Calculated properties

HSE06 hybrid DFT predicts that La8Ga7MoO24 (P-1) has a volume of 12.0 Å³/atom. r2SCAN meta-GGA gives Fe2CoSn3 (Cmmm) a volume of 18.2 Å³/atom. r2SCAN meta-GGA predicts that Zr8Nb7PdC16 (P-1) has a volume of 12.1 Å³/atom. r²SCAN+U predicts that Co2As2O5 (Pccn) has a volume of 12.0 Å³/atom. r2SCAN meta-GGA gives TiSn2O6 (Cmmm) a volume of 11.6 Å³/atom. r2SCAN meta-GGA gives CaAg7(P2O7)4 (C2) a volume of 12.7 Å³/atom. r2SCAN meta-GGA gives A15 Nb3Sn (Pm-3n) a volume of 18.7 Å³/atom. Experiment gives it a volume of 18.64 Å³/atom (diffraction). DFT (PBEsol) predicts that Cu2CdSiSe4 (Pmn21) has a volume of 21.9 Å³/atom. r2SCAN meta-GGA predicts that Sm2Rh3Ga (R-3m) has a volume of 18.2 Å³/atom. r²SCAN+rVV10 predicts that AgF2 (Pbcn) has a volume of 12.9 Å³/atom. Experiment gives AgF2 (Pbca) a volume of 13.80 Å³/atom (diffraction). r²SCAN+rVV10 gives Hf4SnC3 (P63/mmc) a volume of 14.8 Å³/atom. r2SCAN meta-GGA gives Lu2Co2P2N (C2/m) a volume of 13.6 Å³/atom. r2SCAN meta-GGA predicts that RhSn2 (I4/mcm) has a volume of 19.7 Å³/atom. As measured, it has a volume of 19.37 Å³/atom (diffraction). r2SCAN meta-GGA gives Ra4SrAu2O8 (I4/mmm) a volume of 18.2 Å³/atom. r2SCAN meta-GGA gives HfZr2N2 (C2/m) a volume of 14.4 Å³/atom. r2SCAN meta-GGA gives ThNi2 (Cmmm) (spin-unpolarized) a volume of 18.1 Å³/atom. Experimentally, ThNi2 (P6/mmm) has a volume of 17.34 Å³/atom (diffraction). r2SCAN meta-GGA predicts that Lu3Zr4N8 (C2/m) has a volume of 13.2 Å³/atom. HSE06 hybrid DFT predicts that LuAg16Ga7B8Se32 (I-4) has a volume of 22.4 Å³/atom. r²SCAN+rVV10 predicts that Au2SiTeS2 (Fmmm) has a volume of 31.2 Å³/atom. r²SCAN+rVV10 gives ordered Hf0.25Zr0.75N (Pm-3m) a volume of 11.9 Å³/atom. r2SCAN meta-GGA gives La3Pt4Zn4 (Immm) a volume of 20.4 Å³/atom. r2SCAN meta-GGA predicts that Mg32WPt16Sn15 (Fmm2) has a volume of 19.4 Å³/atom. r²SCAN+rVV10 gives C4H10N2S (P21/c) a volume of 8.8 Å³/atom. Experimentally, it has a volume of 9.21 Å³/atom (100 K, diffraction). HSEsol predicts that Mg2ZnO3 (Cmc21) has a volume of 11.6 Å³/atom.